{"compound": "fcc Ti", "observed": "Ti (P63/mmc): shear modulus = 44.8 GPa (polycrystal, 298 K), Young's modulus = 116 GPa (ultrasonic pulse-echo)", "method": "PW91", "density of states within about 0.2 eV of the Fermi energy [states/eV per atom]": 1.718, "average Fermi velocity [10⁵ m/s]": 3.411, "G_VRH [GPa]": 34.41, "Hill-averaged Young's modulus [GPa]": 93.30, "elastic stiffness constant C11 [GPa]": 128.2, "elastic stiffness constant C12 [GPa]": 97.76}
{"compound": "SnInCuAu₂", "space_group": "P3m1, No. 156", "system": "biaxial ε∥ = -1.5%, (112̄0) plane", "method": "revPBE", "density of states within about 0.2 eV of the Fermi energy [states/eV per atom]": 0.300}